When tetragonal barium tritelluride (P-421m) is calculated with vdW-DF2, the elastic tensor component C33 is 46.27 GPa, the elastic tensor component C44 is 14.25 GPa, the Voigt-Reuss-Hill Poisson ratio ν_VRH is 0.284, the polycrystalline longitudinal sound velocity is 2.908 km/s, the isotropic aggregate VS is 1.597 km/s and the ΘD (elastic) is 154.2 K.

We ran MACE-MPA-0 (machine-learned potential) on ZrTiO2S2 (Cmmm) (remark: without LO-TO splitting) and found that its highest phonon wavenumber at q = 0 (without LO–TO splitting) is 578 cm-1.

We ran GGA-PBEsol on hexagonal LaIr3Pb2 (P6/mmm) and found that its mass per unit volume is 15.03 g/cc, its mean nearest-neighbour distance is 2.823 Å, its a-axis lattice constant is 5.808 Å, its lattice constant c is 4.274 Å and its mean distance between the lead site and the 6 closest atoms is 2.716 Å.

When tetragonal Ni6PbSb (P4/mmm) is calculated with GGA-PBE, the E_form is 0.01 eV/atom.

We ran MACE-MPA-0 (machine-learned potential) on trigonal MgCdZn2S4 (P3m1) and found that its bulk elastic modulus is 59 GPa.

We ran PET-OMat-S (machine-learned potential) on cubic boron arsenide (F-43m) (+2.25% shear strain between [001] and [110]) and found that its strain energy Es is 3.018 meV per atom and its tangential stress is 3.060 GPa.

When 4H hexagonal silver (+2.25% shear strain between [1-100] and [0001]) is calculated with SCC-DFTB (tight binding), the density of electronic states g(E) within roughly 0.2 eV on either side of the Fermi level is 0.337 states/eV per atom, the mean carrier speed at the Fermi energy is 11.28 10⁵ m/s, the strain energy Es is 0.127 meV per atom and the tangential stress is 0.240 GPa.

When trigonal palladium disulfide (P-3m1) is calculated with DFT-LDA, the average volume per atom is 16.0 Å^3/atom. As measured, PdS2 (Pbca) has a volume of 18.99 Å³/atom (diffraction).